Computed values

crystal	space group	system	theory	remark	result	lab value
ZrNi6Ge6	P6/mmm	-	PBE	-	formation energy -0.37 eV/atom	-
GeHf$_2$O$_6$	C222	+1% biaxial strain in the (100) plane	r2SCAN	-	theoretical band gap 4.76 eV	-
NbWTe4	#187	+1.2% uniaxial strain along [1-100]	rev-vdW-DF2	-	lattice constant a 3.631 Å; lattice constant c 13.84 Å; density 8.332 g/cm³; mean distance to the nearest neighbour 2.770 Å; shortest distance from Nb to its first shell of neighbours 2.792 Å; longest distance from Nb to its first shell of neighbours 2.801 Å	-
GeSi7	R3m	-3% biaxial strain in the (0001) plane	PET-OMAD-S (machine-learned potential)	-	energy relative to the unstrained cell 22.29 meV/atom; mean in-plane stress, positive in tension -6.050 GPa	-
Sc-Mn-Sn compound ScMn$_6$Sn$_6$	P6/mmm	spins alternating (10-11) planes	optB86b-vdW	-	density of states within about 0.4 eV of the Fermi level 0.936 states/eV per atom; largest spin moment on one atom 2.659 μB	ScMn6Sn6 (P6/mmm): ordered moment = 2.15 μB (powder, for Mn, 2 K, neutron diffraction)
cubic BZO	-	-	PBEsol	-	density 6.285 g/cm³; mean distance to the nearest neighbour 2.264 Å; lattice constant a 4.181 Å; mean distance from the Zr site to its 6 nearest neighbours 2.090 Å	density = 6.26 g/cm³ (pycnometry), a = 4.19 Å
Cu-Pt-Ga compound Cu$_6$PtGa	P4/mmm	-	PBE+rVV10L	-	density of states within about 0.2 eV of the Fermi level 0.358 states/eV per atom	-
scandium yttrium nitride Sc$_2$YN$_3$	P$\bar{3}$m1	-	r2SCAN	without LO-TO splitting	highest zone-center phonon frequency 634 cm-1	-
Au-Ag compound Au$_5$Ag	P2/m	-	PBE	-	lattice constant a 5.063 Å; lattice constant b 2.959 Å; lattice constant c 7.172 Å; density 16.89 g/cm³; mean distance to the nearest neighbour 2.912 Å; β of the conventional cell 90.18 °	-
Ge5As3	P4/mmm	P4/mmm order with 58% unlike pairs	LDA+SOC	doubtful	density of states within about 0.2 eV of the Fermi level 0.508 states/eV per atom	-
germanium carbide	P3m1	-	PBEsol	-	lowest optical phonon at the zone centre (negative if imaginary) 101.8 cm⁻¹	-
rock-salt aluminium arsenide	Fm$\bar{3}$m	-	GFN1-xTB (tight binding)	-	volume 16.6 Å³/atom	AlAs (F-43m): volume = 22.67 Å³/atom (diffraction)
TaWSi$_2$C$_4$	P3m1	-	PET-OMat-S (machine-learned potential)	-	elastic constant C44 47.48 GPa; Poisson's ratio (Hill average) 0.326; longitudinal speed of sound in a polycrystal 6.269 km/s; transverse speed of sound in a polycrystal 3.186 km/s; elastic Debye temperature 463.6 K	-
InGaSeTe	Fmmm	-	PBEsol	-	volume 26.5 Å³/atom	-
sodium bismuth zirconium oxide NaBiZr$_2$O$_6$	P4mm	-	PBEsol	-	formation energy -2.64 eV/atom	-
Au-Cu-Sn compound Au$_3$Cu$_3$Sn$_2$	Amm2	+1.5% uniaxial strain along [100]	PBEsol	-	volume 16.5 Å³/atom	-
ordered AlTe$_{0.5}$Se$_{0.5}$	-	two-dimensional (2D) nanosheet, on the lattice of Ga2TeSe	CHGNet 0.3.0+D3(BJ) (machine-learned potential)	without LO-TO splitting	highest zone-center phonon frequency 398 cm-1	-
Fe	Im-3m	+1.6% biaxial strain in the (001) plane, other dimensions held	EAM (force field)	-	energy relative to the unstrained cell 7.224 meV/atom; mean in-plane stress, positive in tension 6.118 GPa	-
ordered AgSe$_{0.5}$S$_{0.5}$	R$\bar{3}$m	-	PBEsol	-	lattice constant a 3.729 Å; lattice constant c 18.41 Å; density 7.340 g/cm³; mean distance to the nearest neighbour 2.622 Å	-
Ni-Cu-Al compound NiCuAl	P3m1	+3.6% biaxial strain in the (10-10) plane	PBEsol	-	density of states at the Fermi level 0.527 states/eV per atom; mean Fermi velocity 5.012 10⁵ m/s; energy relative to the unstrained cell 21.73 meV/atom; mean in-plane stress, positive in tension 7.511 GPa	-
silver manganese nickel fluoride AgMnNiF$_6$	P4$_2$nm	-	PBE+U	-	largest spin moment on one atom 4.310 μB	-
SrSnO2	P4mm	-	PBE+D3(BJ)	-	theoretical smallest direct gap 1.238 eV	-
CrSnS4	Cmmm	-	PET-OMat-S (machine-learned potential)	-	lowest optical phonon at the zone centre (negative if imaginary) -162.8 cm⁻¹	-
Ta$_2$Mo$_2$S$_5$Se$_3$	Pm	-	PBE+D3(BJ)	-	formation energy -0.94 eV/atom	-